DFT results

| Crystal | Space group | System | Theory | Result | experiment |
|---|---|---|---|---|---|
| WSeTe | - | sheet, two layers, parallel, Te over a hollow | PBE+D3(BJ) | interlayer binding energy E_b of the two sheets 0.587 J/m2 | - |
| PbBr2 | P42/mnm | - | PBE | average volume per atom 39.7 Å³/atom | PbBr2 (Pnma): volume = 30.34 Å³/atom (diffraction) |
| vanadium disulfide | - | atomically thin sheet | LDA | theoretical E_g 0.00 eV | - |
| GeBi2Te4 | - | atomically thin sheet, bilayer, parallel stacking, Te over Te | LDA | ionization potential 5.31 eV | - |